DFT results

B1 In4 P1 Sb4 in R3m by GGA-PBEsol -> density ρ 5.479 g/cm³, average nearest-neighbour interatomic distance 2.609 Å, a 4.381 Å, c 54.06 Å, mean distance between the boron site and the 4 closest atoms 2.488 Å
Ga1 In1 Te3 in Cmc2₁ by r2SCAN+D3(BJ) -> density ρ 5.848 g/cm³, average nearest-neighbour interatomic distance 2.674 Å, a 4.233 Å, lattice constant b 21.86 Å, c 6.962 Å, first-shell ⟨d⟩ at the Te site 2.802 Å
Se4 Ta1 Te2 Zr2 in P3m1 by r2SCAN+D3(BJ) -> density ρ 6.637 g/cm³, average nearest-neighbour interatomic distance 2.701 Å, a 3.750 Å, c 19.19 Å, mean distance between the zirconium site and the 6 closest atoms 2.728 Å
Ba1 Bi1 Ca1 F1 in P4/nmm by HSE -> density ρ 5.463 g/cm³, average nearest-neighbour interatomic distance 2.956 Å, a 4.989 Å, c 9.901 Å, mean distance between the bismuth site and the 4 closest atoms 3.181 Å
Al5 Cu1 Zr1 in P4/mmm by r²SCAN -> density ρ 4.147 g/cm³, average nearest-neighbour interatomic distance 2.598 Å, a 4.125 Å, c 6.817 Å, mean distance between the copper site and the 8 closest atoms 2.479 Å
Al3GaTiO8 in Cm by HSE -> density ρ 3.998 g/cm³, average nearest-neighbour interatomic distance 1.813 Å, a 11.89 Å, lattice constant b 2.957 Å, c 9.290 Å, conventional unit-cell parameter β 123.8 degrees
I1 Li6 O5 P1 in F4̄3m by HSE -> density ρ 3.134 g/cm³, average nearest-neighbour interatomic distance 1.870 Å, a 8.398 Å, mean distance between the iodine site and the 12 closest atoms 2.973 Å
ScAlB4 in P6/mmm, 2 + 2 superlattice by r²SCAN -> density ρ 3.471 g/cm³, average nearest-neighbour interatomic distance 1.985 Å, a 3.061 Å, c 13.59 Å, average distance from Sc to its 12 nearest neighbors 2.513 Å, average distance from Al to its 12 nearest neighbors 2.391 Å
Cu2ScAlO4 in R-3m, 1 + 1 superlattice by r²SCAN -> density ρ 4.805 g/cm³, average nearest-neighbour interatomic distance 1.888 Å, a 3.031 Å, c 34.27 Å, average distance from Al to its 6 nearest neighbors 1.974 Å, average distance from Sc to its 6 nearest neighbors 2.069 Å
Rb2AgNbO4 in I-4 by HSE -> density ρ 4.524 g/cm³, average nearest-neighbour interatomic distance 2.196 Å, a 6.413 Å, c 7.778 Å, average distance from Rb to its 4 nearest neighbors 2.992 Å
As4 Hf1 Rh4 Ti3 in P4̄3m by HSE -> density ρ 8.432 g/cm³, average nearest-neighbour interatomic distance 2.530 Å, a 5.882 Å, average distance from Ti to its 4 nearest neighbors 2.531 Å, average distance from Hf to its 4 nearest neighbors 2.597 Å
NiGe in Pmmn by GGA-PBEsol -> density ρ 8.550 g/cm³, average nearest-neighbour interatomic distance 2.353 Å, a 3.196 Å, lattice constant b 3.316 Å, c 4.813 Å, mean distance between the germanium site and the 6 closest atoms 2.438 Å
C2 In2 Mo1 Zr3 in P3m1 by r²SCAN -> density ρ 7.463 g/cm³, average nearest-neighbour interatomic distance 2.452 Å, a 3.306 Å, c 14.65 Å, mean distance between the molybdenum site and the 3 closest atoms 2.171 Å
zinc-blende MgTe, -1% uniaxial strain along [001] by r²SCAN -> density ρ 3.741 g/cm³, average nearest-neighbour interatomic distance 2.798 Å, d_min(Mg–first shell) 2.798 Å, d_max from Mg to its first coordination shell 2.798 Å, average transverse strain 0.401 %; vs observed: unstrained MgTe (wurtzite, P63mc): density = 3.85 g/cm³
FeMn3Al4 in P4/mmm by r²SCAN -> density ρ 5.243 g/cm³, average nearest-neighbour interatomic distance 2.555 Å, a 2.796 Å, c 13.31 Å, mean distance between the manganese site and the 8 closest atoms 2.643 Å
Au1 Rb1 S1 in Cmcm by GGA-PBEsol -> density ρ 5.944 g/cm³, average nearest-neighbour interatomic distance 2.651 Å, a 6.574 Å, lattice constant b 8.135 Å, c 6.572 Å, mean distance between the rubidium site and the 13 closest atoms 3.635 Å; vs observed: a = 6.639, b = 8.119, c = 6.596 Å (diffraction, on the paper's own axes)
Se1 Te7 Zr4 in P3m1 by r2SCAN+D3(BJ) -> density ρ 6.107 g/cm³, average nearest-neighbour interatomic distance 2.829 Å, a 7.913 Å, c 6.705 Å, average distance from Te to its 3 nearest neighbors 2.902 Å, average distance from Se to its 3 nearest neighbors 2.689 Å
As1 Bi3 Sn2 Zn2 in C2 by GGA-PBEsol -> density ρ 7.040 g/cm³, average nearest-neighbour interatomic distance 2.595 Å, a 14.10 Å, lattice constant b 6.337 Å, c 6.273 Å, conventional unit-cell parameter β 115.8 degrees
K4PtP2S8 in P-1 by HSE -> density ρ 2.685 g/cm³, average nearest-neighbour interatomic distance 2.363 Å, a 6.482 Å, lattice constant b 7.044 Å, c 9.168 Å, mean distance between the platinum site and the 4 closest atoms 2.334 Å
Co1 Ta5 in C2/m by r²SCAN -> density ρ 15.97 g/cm³, average nearest-neighbour interatomic distance 2.746 Å, a 10.18 Å, lattice constant b 3.276 Å, c 6.335 Å, conventional unit-cell parameter β 108.6 degrees
RhCu2In in I-4m2 by r²SCAN -> density ρ 10.06 g/cm³, average nearest-neighbour interatomic distance 2.694 Å, a 3.928 Å, c 7.374 Å, mean distance between the copper site and the 12 closest atoms 2.722 Å
Ba1 O6 Pd1 Te2 in C2/c by r²SCAN -> density ρ 5.360 g/cm³, average nearest-neighbour interatomic distance 1.975 Å, lattice constant b 5.357 Å, conventional unit-cell parameter β 91.11 degrees, mean distance between the tellurium site and the 3 closest atoms 1.886 Å
Zn2Hg4TeSe5 in Cm by r²SCAN -> density ρ 7.192 g/cm³, average nearest-neighbour interatomic distance 2.541 Å, a 7.447 Å, lattice constant b 12.80 Å, c 7.052 Å, conventional unit-cell parameter β 90.36 degrees
D022 NbAl₃ by r²SCAN -> density ρ 4.579 g/cm³, average nearest-neighbour interatomic distance 2.711 Å, a 3.834 Å, c 8.578 Å, mean distance between the niobium site and the 12 closest atoms 2.821 Å; vs observed: a = 3.844, c = 8.605 Å (D022); NbAl3 (tetragonal, I4/mmm): density = 4.46 g/cm³ (theoretical density)
MgAgBi in P4/nmm by r²SCAN -> density ρ 7.998 g/cm³, average nearest-neighbour interatomic distance 2.974 Å, a 4.524 Å, c 6.921 Å, mean distance between the bismuth site and the 9 closest atoms 3.102 Å
Br3 Ca1 Cl1 In1 Tl1 in Cm by r²SCAN -> density ρ 4.339 g/cm³, average nearest-neighbour interatomic distance 2.908 Å, a 14.14 Å, lattice constant b 4.256 Å, c 9.062 Å, conventional unit-cell parameter β 117.1 degrees
CoRh2Pt in I-4m2 by r²SCAN -> density ρ 14.00 g/cm³, average nearest-neighbour interatomic distance 2.673 Å, a 3.819 Å, c 7.479 Å, mean distance between the cobalt site and the 12 closest atoms 2.682 Å
Pt4Ge in Cmmm by r²SCAN -> density ρ 17.59 g/cm³, average nearest-neighbour interatomic distance 2.507 Å, average distance from Pt to its 2 nearest neighbors 2.511 Å
C1 Ta1 V1 in P31m by r²SCAN -> density ρ 10.94 g/cm³, average nearest-neighbour interatomic distance 2.078 Å, a 5.216 Å, c 4.715 Å, mean distance between the vanadium site and the 3 closest atoms 2.036 Å
Sn3ZnSSe3 in R3m by GGA-PBEsol -> density ρ 5.960 g/cm³, average nearest-neighbour interatomic distance 2.730 Å, a 3.998 Å, c 41.70 Å, mean distance between the zinc site and the 6 closest atoms 2.722 Å
Ag4 Cu1 in Fmmm by GGA-PBEsol -> density ρ 10.53 g/cm³, average nearest-neighbour interatomic distance 2.734 Å, average distance from Cu to its 12 nearest neighbors 2.722 Å
Hf2 O8 Ti1 Zr1 in I4̄2m by HSE -> density ρ 7.919 g/cm³, average nearest-neighbour interatomic distance 1.971 Å, a 5.014 Å, c 10.41 Å, mean distance between the titanium site and the 4 closest atoms 1.842 Å